We ran PET-OMAD-S (machine-learned potential) on trigonal ScHf₂N₃ [P-3m1] and found that its formation energy is -2.05 eV per atom. When WMn2AlB4 [Pmmm] (on the lattice of CrMn2AlB4) is calculated with PBEsol+DMFT, the largest lasting moment of a d shell in the paramagnet is 0.764 μB, the largest instantaneous moment of a d shell is 1.954 μB and the mass enhancement of the quasiparticles is 1.986. We ran PET-OMat-S (machine-learned potential) on orthorhombic Sb₂GaP₃ [Immm] and found that its shear modulus (Hill average) is 40.41 GPa, its Young's modulus (Hill average) is 103.4 GPa, its Poisson's ratio (Hill average) is 0.280, its longitudinal speed of sound in a polycrystal is 4.912 km/s, its transverse speed of sound in a polycrystal is 2.717 km/s and its elastic Debye temperature is 329.1 K. We ran HISS on monoclinic SnSi₄O₉ [C2] (remark: without LO-TO splitting) and found that its highest zone-center phonon frequency is 1134 cm⁻¹. When monoclinic Pd₈Ag₃ [C2/m] is calculated with r²SCAN, the density of states within about 0.4 eV of the Fermi level is 1.189 states/eV per atom. When triclinic Cu₃AgHf₂S₄Se₂ [P1] is calculated with r²SCAN, the hole mass (harmonic mean over directions) is 0.869 m_e. When orthorhombic CoPt₃ [Cmmm] is calculated with GGA-PBEsol, the density of states within about 0.2 eV of the Fermi level is 1.297 states/eV per atom, the mean Fermi velocity is 3.357 10⁵ m/s, the spin polarisation near the Fermi level is -46.98 %, the shear modulus (Hill average) is 109.4 GPa, the Young's modulus (Hill average) is 289.2 GPa and the largest spin moment on one atom is 1.988 μB. In experiments on CoPt3 (Pm-3m), the ordered moment is 1.64 μB (for Co, polarized neutron diffraction). When tetragonal Zr₂CrAu [P4/mmm] is calculated with r²SCAN, the formation energy is -0.17 eV per atom. When Ni6CoSi7 [P4/mmm] (-1.5% biaxial strain in the (100) plane) is calculated with r²SCAN (remark: doubtful), the energy relative to the unstrained cell is 0.754 meV/atom. When trigonal Zn₅HgSe₃Te₃ [P3m1] is calculated with GGA-PBEsol, the formation energy is -0.43 eV per atom. We ran MACE-MPA-0 (machine-learned potential) on monoclinic CsScH₂P₂O₈ [P2₁/c] (+4.5% uniaxial strain along [100]) and found that its energy relative to the unstrained cell is 6.981 meV/atom and its uniaxial stress, positive in tension is 3.772 GPa. When monoclinic Bi₂PS₂ [C2/m] is calculated with BLYP (remark: doubtful: the gap is so narrow that the bands may be inverted), the mean electron effective mass is 0.23 electron masses. When monoclinic B₆As₅Sb [Pm] is calculated with TASK, the calculated smallest direct gap is 1.436 eV. When orthorhombic NiAl₃ [Pmmm] (-1.6% biaxial strain in the (010) plane) is calculated with r²SCAN, the density of states within about 0.2 eV of the Fermi level is 0.392 states/eV per atom, the mean Fermi velocity is 7.436 10⁵ m/s, the energy relative to the unstrained cell is 4.997 meV/atom and the mean in-plane stress, positive in tension is -3.714 GPa. We ran rev-vdW-DF2 on orthorhombic GaB₃N₂As₂ [Pmm2] and found that its volume is 14.6 Å³ per atom. When triclinic C₁₇H₁₅PO₄ [P1] is calculated with r²SCAN0, the calculated smallest direct gap is 4.829 eV.